DFT results

orthorhombic Ru2In3Pb [Pmma] by HSE03+SOC => near-Fermi-level density of states (DOS, window half-width ≈ 0.4 eV) 0.475 states/eV per atom
monoclinic C22H12S2 [P2_1], at 4 GPa by r2SCAN+D3(BJ) (remark: doubtful) => conduction-band effective mass 1.50 mₑ
tetragonal Ni5PbGe [P4/mmm] by MACE-MPA-0 (machine-learned potential) => lowest optical phonon frequency at Γ (imaginary shown as negative) 78.25 cm^-1
CoAuInSb [P-1] by r2SCAN => crystal density 10.39 g/cm3, mean NN distance 2.607 Å, a 6.661 Å, b-axis lattice constant 6.670 Å, c-axis lattice parameter 8.338 Å
rhombohedral Mg2RhAl3 [R-3m], at 10 GPa by r2SCAN => bulk elastic modulus 141 GPa
A15 Zr3Au [Pm-3n] by HSE06 => near-Fermi-level density of states (DOS, window half-width ≈ 0.2 eV) 0.588 states/eV per atom
tetragonal CsTlMnCl4Br2 [I-4m2] by PBEsol+SOC => calculated band gap 0.8 eV
orthorhombic indium(II) sulfide [Pnnm] by r2SCAN50 => calculated minimum direct band gap 5.022 eV [measured: smallest direct gap 2.44 eV (single crystal, 300 K, optical measurements)]
rhombohedral Ti2PtAl3 [R-3m] by HSEsol+SOC => volume per atom 15 Å³/atom
rhombohedral Cd3HgTe4 [R3m] by HSE06 => calculated band gap 0.9 eV [measured: Cd0.75Hg0.25Te (alloy, F-43m): optical gap 1.03 eV (film, electrodeposited, annealed at 300 C, optical absorption)]
monoclinic Fe10CoPd [C2/m], -2% uniaxial strain along [010] by r2SCAN => near-Fermi-level density of states (DOS, window half-width ≈ 0.4 eV) 0.531 states/eV per atom, spin polarisation near the Fermi level -51.63 %, maximum local spin moment 3.014 μ_B, E_strain 2.198 meV/atom, uniaxial stress (tension positive) -3.108 GPa
triclinic C8H14O4 [P1] by SOGGA11 (remark: doubtful) => conduction-band effective mass 7.64 mₑ